Ge2Au2Te5 (P3m1) (P3m1 order with 14% unlike pairs) was studied in DFT (PBEsol), where its density of states within about 0.4 eV of the Fermi energy equals 0.418 states/eV per atom and its energy per atom referenced to the P-3m1-ordered phase with 29% unlike pairs equals -10.26 meV/atom. Within BLYP, RuGe2 (Cmce, No. 64) is found to have a density of states within about 0.4 eV of the Fermi energy of 0.695 states/eV per atom. Nb2Mo2S5Se3 (P3m1) (+2.4% biaxial strain in the (0001) plane) was studied in GFN1-xTB (tight binding), where its density of states within about 0.4 eV of the Fermi energy equals 0.555 states/eV per atom. Within DFT (PBEsol), B2 PdMn (Pm-3m, No. 221) (ε_[001] = -2%, uniaxial) is found to have a density of states within about 0.4 eV of the Fermi energy of 0.574 states/eV per atom, a maximum local spin moment of 3.787 μB, a ΔE vs. the undeformed cell of -3.633 meV/atom and a uniaxial stress σ (positive in tension) of 2.513 GPa. Experimentally, unstrained PdMn (CuAuI type, P4/mmm) has an ordered moment of 4.4 μB (for Mn, 298 K, neutron diffraction). Within rev-vdW-DF2, Bi10SnCu4 (R3m, No. 160) (remark: doubtful: the cell's symmetry or starting geometry may have kept it from a lower structure) is found to have a density of states within about 0.4 eV of the Fermi energy of 0.306 states/eV per atom. Within DFT (r2SCAN), Hf2CN (Pmmm, No. 47) is found to have a density of states within about 0.4 eV of the Fermi energy of 0.210 states/eV per atom and an energy relative to the ordered Pm structure of -2.584 meV/atom. cubic FeBaO3 (NM calculation) was studied in DFT (PBE) (remark: doubtful), where its density of states within about 0.4 eV of the Fermi energy equals 1.260 states/eV per atom. Within DFT (PBE), Al6Cu6Y (Immm, No. 71) is found to have a density of states within about 0.4 eV of the Fermi energy of 0.279 states/eV per atom. Sn6Mn6Mg (P6/mmm, No. 191) ((10-11)-layered antiferromagnetic order) was studied in DFT (PBE), where its density of states within about 0.4 eV of the Fermi energy equals 0.741 states/eV per atom and its maximum local spin moment equals 2.642 μB. In experiments on Sn6Mn6Mg (P6/mmm), the ordered moment is 2.32 μB (powder, for Mn, 2 K, neutron diffraction). Within DFT (LDA), Mo6SnS8 (R-3) (remark: doubtful) is found to have a density of states within about 0.4 eV of the Fermi energy of 0.471 states/eV per atom. Within r2SCAN+D3(BJ), Mo3ReS4Se4 (Pm) (+2.4% biaxial strain in the (001) plane, other dimensions held) is found to have a density of states within about 0.4 eV of the Fermi energy of 0.260 states/eV per atom, a ΔE vs. the undeformed cell of 12.11 meV/atom and an average in-plane normal stress (+ tensile, − compressive) of 4.160 GPa. Within PBE+D3(BJ), Sn5SbAs6 (Cm) is found to have a density of states within about 0.4 eV of the Fermi energy of 0.389 states/eV per atom.